Calculated properties

With GW (G0W0@PBE), we obtain for F3Lu (P-3m1) (remark: doubtful) a theoretical band gap of 7.30 eV. With GGA-PBEsol, we obtain for BaO6SrTi2 (Amm2) (+0.5% equibiaxial strain in (010)) a theoretical smallest direct gap of 2.320 eV. Experimentally, BaO6SrTi2 (alloy, Pm-3m) has a smallest direct gap of 3.96 eV (film, optical transmittance). With LAK, we obtain for I6PbTl4 (Pbam) a theoretical band gap of 2.70 eV. When it is measured, the band gap is 2.35 eV (295 K, optical absorption edge). Calculations on AsGa2In2P3 (R3m) (uniaxially strained by +1% along [0001]) with HSE yield a theoretical smallest direct gap of 0.953 eV. With GGA-PBE, we obtain for GaO4SrY (I4mm) a lattice constant a of 3.839 Å, a lattice constant c of 12.26 Å, a density of 5.702 g/cm³, a mean distance to the nearest neighbour of 2.079 Å, a shortest distance from O to its first shell of neighbours of 1.927 Å and a longest distance from O to its first shell of neighbours of 2.329 Å. Calculations on Ge2SbTa (R3m) (+3% equibiaxial strain in (0001)) with r²SCAN yield a volume of 21.7 Å³ per atom. With GGA-PBE, we obtain for MnP-type PtSi a density of states within about 0.2 eV of the Fermi level of 0.245 states/eV per atom. Calculations on Mn2Ir3Pt3B2 (P4mm) with MACE-MPA-0 (machine-learned potential) yield a formation energy of -0.10 eV per atom. With SevenNet-0 (machine-learned potential), we obtain for Fe2NF2Cl (Pmmm) (remark: not the ground state; without LO-TO splitting) a highest zone-center phonon frequency of 432 cm⁻¹. Calculations on CsInVO4 (Imm2) with PBE+U yield a formation energy of -2.14 eV per atom. With PBE+D3, we obtain for a sheet of AlBN2 a lowest optical phonon at the zone centre (negative if imaginary) of 190.9 cm⁻¹. Calculations on Al4InN6Y (Cm) with MACE-MPA-0 (machine-learned potential) yield a formation energy of -1.11 eV per atom.